{"compound": "CaIrPb₂", "space_group": "Cmcm, orthorhombic", "system": "-2% biaxial strain in the (001) plane", "method": "HSE06 hybrid DFT", "calculated band gap [eV]": 0.0}
{"compound": "SnPt₄SSe₉", "space_group": "P3m1, trigonal", "method": "r²SCAN+rVV10", "calculated band gap [eV]": 0.0}
{"compound": "CaAg₂GeO₄", "space_group": "I222, orthorhombic", "method": "HSE06 hybrid DFT", "remark": "doubtful", "calculated band gap [eV]": 0.9}
{"compound": "ordered GeSe₀.₅Te₀.₅", "space_group": "Cm, monoclinic", "system": "+3% biaxial strain in the (001) plane, other dimensions held", "method": "GW (G0W0@r²SCAN)", "calculated band gap [eV]": 0.7}
{"compound": "silver dicyanamide", "space_group": "Pnma, orthorhombic", "system": "+3% biaxial strain in the (001) plane, other dimensions held", "method": "HSE06 hybrid DFT", "calculated band gap [eV]": 4.9}
{"compound": "SrWNiAs₂", "space_group": "I-4m2, tetragonal", "method": "rMS-RPBEl", "calculated band gap [eV]": 0.0}
{"compound": "polar orthorhombic zirconium oxide", "system": "+4.5% shear strain between [010] and [100]", "experimental value": "unstrained ZrO2 (phase not stated): band gap 5.8 eV", "method": "BLYP", "calculated band gap [eV]": 3.8}
{"compound": "Ag₂HgGeSOTe₂", "space_group": "P1, triclinic", "system": "+1% biaxial strain in the (001) plane", "method": "DFT-LDA", "calculated band gap [eV]": 0.0}
{"compound": "titanium tritelluride", "space_group": "P4/mmm, tetragonal", "system": "+1% biaxial strain in the (110) plane", "method": "vdW-DF2", "calculated band gap [eV]": 0.0}
{"compound": "Al₄MnPd₅", "space_group": "P4/mmm, tetragonal", "method": "r2SCAN meta-GGA", "remark": "not the ground state", "calculated band gap [eV]": 0.0}
{"compound": "YSc2Si4", "space_group": "Immm", "method": "rev-vdW-DF2", "calculated band gap [eV]": 0.0}
{"compound": "β-acetonitrile (methyl cyanide)", "system": "at 1 GPa", "method": "GW (G0W0@PBEsol)", "calculated band gap [eV]": 10.1}
{"compound": "Al₆BAs₇", "space_group": "R3m, rhombohedral", "method": "HSE06 hybrid DFT", "calculated band gap [eV]": 1.1}
{"compound": "Na₂Li₂TiS₂O₂", "space_group": "C2/m, monoclinic", "system": "at 16 GPa", "method": "TASK", "calculated band gap [eV]": 0.5}
{"compound": "Ge₃Si₄C₃", "space_group": "R3m, rhombohedral", "system": "+4.5% uniaxial strain along [11-20]", "method": "r2SCAN meta-GGA", "calculated band gap [eV]": 0.0}
{"compound": "C6H12", "space_group": "P21/c", "system": "at 1 GPa", "method": "DD-RSH-CAM", "calculated band gap [eV]": 10.6}
{"compound": "rhombohedral Lu₆UO₁₂", "method": "HSE06 hybrid DFT", "calculated band gap [eV]": 3.6}
{"compound": "C28H14Cl2N4", "space_group": "P-1", "system": "+1.5% biaxial strain in the (001) plane", "method": "r²SCAN+D3(BJ)", "remark": "doubtful: the gap is so narrow that the bands may be crossed or inverted", "calculated band gap [eV]": 0.1}
{"compound": "Mn₅P₃", "space_group": "I4/mcm, tetragonal", "method": "DFT (PBEsol)", "calculated band gap [eV]": 0.0}
{"compound": "C₁₀H₁₄MgN₄O₈", "space_group": "P-1, triclinic", "system": "-0.75% biaxial strain in the (001) plane", "method": "CAM-B3LYP", "calculated band gap [eV]": 8.1}
{"compound": "ordered SnS₀.₂₅Se₀.₇₅", "space_group": "Cmmm, orthorhombic", "experimental value": "SnS0.25Se0.75 (alloy, Pnma): band gap 0.99 eV (77 K)", "method": "HSE06 hybrid DFT", "calculated band gap [eV]": 0.0}
{"compound": "CsKLiSb", "space_group": "P2₁/m, monoclinic", "method": "r2SCAN meta-GGA", "calculated band gap [eV]": 1.5}
{"compound": "Co₅Cu₄", "space_group": "I4/mmm, tetragonal", "method": "DFT (PBEsol)", "calculated band gap [eV]": 0.0}
{"compound": "Y₃CuO", "space_group": "P4/mbm, tetragonal", "method": "DFT (PBEsol)", "calculated band gap [eV]": 0.0}
{"compound": "LuBiC₃N₆", "space_group": "R3, rhombohedral", "system": "-1% biaxial strain in the (0001) plane", "method": "DFT (PBEsol)", "calculated band gap [eV]": 2.7}
{"compound": "disilicon tritelluride", "space_group": "P1, triclinic", "experimental value": "Si2Te3 (hexagonal, P-31c): band gap 1.89 eV", "method": "HSE06 hybrid DFT", "calculated band gap [eV]": 0.0}
{"compound": "ordered Ba₀.₅Sr₀.₅HBr₂", "space_group": "Pm, monoclinic", "method": "PBE0", "calculated band gap [eV]": 6.6}
{"compound": "CSe2", "space_group": "P42/mnm", "system": "started as P41212", "method": "M06-2X", "remark": "doubtful: differences from other cells or methods may come from unequal k-meshes, smearings or other settings", "calculated band gap [eV]": 4.6}
{"compound": "RbPH", "space_group": "P1", "method": "RS-DDH", "calculated band gap [eV]": 3.7}
{"compound": "CaZrNb₂O₈", "space_group": "I-4m2, tetragonal", "system": "+4.5% shear strain between [110] and [001]", "method": "mBJ", "calculated band gap [eV]": 4.1}
{"compound": "Sr3Fe3Si2SbO14", "space_group": "P321", "system": "spins 120° order", "method": "WC", "calculated band gap [eV]": 1.2}
{"compound": "ordered TiP₀.₅Sb₀.₅", "space_group": "P6₃/mmc, hexagonal", "method": "optB88-vdW", "calculated band gap [eV]": 0.0}